When CoNi3Cu2 [P-3m1] is calculated with EAM (force field) (remark: without LO-TO splitting), the ω_max(Γ) is 308 cm^-1.
We ran rVV10 on C6H6S6 [P21/c] (at 1.5 GPa) and found that its average volume per atom is 12.4 Å³/atom. When C6H6S6 (P21/c) at ambient pressure is measured, the volume is 13.81 Å³/atom (293 K, diffraction).
We ran OFR2 on Ca4CdSn2 [R-3m] (at 6 GPa) and found that its calculated band-gap energy is 0.00 eV.
When CsK2Cr3Te6 [C2/m] (no spin) is calculated with r²SCAN, the a is 6.536 Å, the unit cell dimension b is 11.79 Å, the c lattice constant is 8.884 Å, the ρ is 5.726 g cm⁻³ and the ⟨dNN⟩ is 2.840 Å.
When LiZrPtIn [P4/nmm] is calculated with vdW-DF, the average volume per atom is 19.7 Å³/atom.
We ran HSE06 on MgZrCd [P4/nmm] and found that its formation energy is -0.11 eV/atom.
When In3Te [Imm2] is calculated with HSE06, the calculated band-gap energy is 0.00 eV.
When 1T-zirconium ditelluride [P-3m1] is calculated with SCAN, the DOS near EF (about ±0.2 eV) is 0.228 states/eV per atom and the average Fermi velocity is 3.973 10⁵ m/s.
We ran r²SCAN on CaAu2SiSe4 [I222] and found that its hole conductivity effective mass (directional harmonic mean) is 0.615 m_0.
We ran SevenNet-l3i5 (machine-learned potential) on YTiNi [Pnma] (remark: doubtful: it relaxed to a cell whose proportions differ from the given one's by over 8%) and found that its formation energy is -0.31 eV/atom.
We ran r²SCAN on RbGaBr6 [P1] and found that its modulus of rigidity (Hill average) is 2.57 GPa, its VRH-averaged elastic modulus E is 6.81 GPa, its Poisson's ratio (Voigt–Reuss–Hill average) is 0.324, its speed of sound (longitudinal, polycrystalline) is 1.713 km s⁻¹ and its isotropic aggregate VS is 0.874 km s⁻¹.
When TaCu2Al [P63/mmc] is calculated with PET-OMat-S (machine-learned potential), the elastic stiffness c44 is 71.40 GPa, the Poisson's ratio (Voigt–Reuss–Hill average) is 0.317, the speed of sound (longitudinal, polycrystalline) is 5.064 km s⁻¹, the isotropic aggregate VS is 2.620 km s⁻¹ and the Debye temperature derived from elastic moduli is 359.2 K.
When In3AlAs2Sb2 [P-4m2] (uniaxial strain ε = +3.6% along [100]) is calculated with HSE06, the calculated band-gap energy is 0.39 eV.
When Zr6MoCu [Pmmm] is calculated with BEEF-vdW, the average volume per atom is 20.8 Å³/atom.
We ran LDA on Ga2STe2 [C2/m] and found that its me* is 0.28 m_0.
We ran EAM (force field) on Ni5Cu2 [Immm] and found that its bulk modulus K is 166 GPa.